Simulation summary

Q: What does DFT-r2SCAN give for YbSi (Cmcm)?
A: The energy of formation is -0.7 eV per atom.
Experiment gives YbSi (Cmcm) a formation enthalpy of -102.2 kJ/mol (298 K, Knudsen effusion mass spectrometry and weight loss).

Task: estimate the optB86b-vdW result for NaAlGe (P4/nmm).
Answer: density of states within about 0.2 eV of the Fermi level 0.134 states/eV per atom

Q: What does DFT-PBE give for the SnHfGe2 (11-20) surface (R3m) (6.5 Å film) (remark: doubtful: the cells may differ in a second way, such as a distortion that only some of them made, so their differences needn't come from the stated change)?
A: The mean distance to the nearest neighbour is 2.696 Å, the distance between the film's outermost nuclei is 4.693 Å and the shortest distance between two atoms is 2.611 Å.

Task: estimate the DFT (LDA) result for PbZnS2 (Cm) (remark: doubtful: it includes the strain energy of another functional's geometry).
Answer: energy of formation -0.5 eV per atom

Q: What does RPBE give for LaYRu6B4 (P6/mmm)?
A: The calculated band gap is 0.0 eV.

Q: What does DFT-HSE06 give for TaVO4 (Cmmm)?
A: The largest spin moment on one atom is 1.516 μB.

Q: What does DFT-PBE give for a (001)-oriented slab of magnesia (about 8 Å thick, with Zn for the outermost Mg)?
A: The calculated smallest direct gap is 2.851 eV.

Task: estimate the PET-MAD-S 1.6 (machine-learned potential) result for TaNb3AsP3 (Cm).
Answer: lowest optical phonon at the zone centre (negative if imaginary) 133.0 cm⁻¹

Task: estimate the DFT (LDA) result for neutral antisite Hg on the S sublattice (HgS) in Hg2SSe (P-4m2) (32-atom cell, from the pure elements).
Answer: defect formation energy 2.1 eV

Task: estimate the rev-vdW-DF2 result for Ga4SeS3 (Cm) (remark: doubtful: it includes the strain energy of another functional's geometry).
Answer: energy of formation -0.7 eV per atom

Q: What does r²SCAN+SOC give for the (100) surface of HfPtGe2 (Pmn21) (7.6 Å film) (remark: doubtful: it includes the strain energy of another functional's geometry)?
A: The surface energy is 1.5 J/m².

Task: estimate the DFT-r2SCAN result for a neutral Si-site vacancy (VSi) in MgB2Si2 (P2_1/c) (30-atom cell).
Answer: mean outward shift of the defect site's first shell of neighbours 0.153 Å and largest shift of a host atom 0.363 Å

Q: What does DFT-PBE give for the (11-20) surface of Sn4PbS3Te2 (R3m) (4.3 Å film)?
A: The ionization potential is 4.7 eV.

Task: estimate the PET-OMAD-S (machine-learned potential) result for Al2B4N3P3 (Cm).
Answer: volume 13 Å³ per atom

Task: estimate the SevenNet-l3i5 (machine-learned potential) result for MgCdZn2O4 (Amm2).
Answer: energy of formation -1.6 eV per atom

Q: What does DFT-r2SCAN give for paraelectric CDP?
A: The lattice constant a is 4.918 Å, the lattice constant b is 6.295 Å, the lattice constant c is 7.883 Å, the density is 3.288 g/cm³, the mean distance to the nearest neighbour is 1.467 Å and the β of the conventional cell is 107.9 °.
When it is measured, a = 7.912, b = 6.383, c = 4.88 Å (X-ray diffraction, on the paper's own axes) and the density is 3.2 g/cm³ (monoclinic).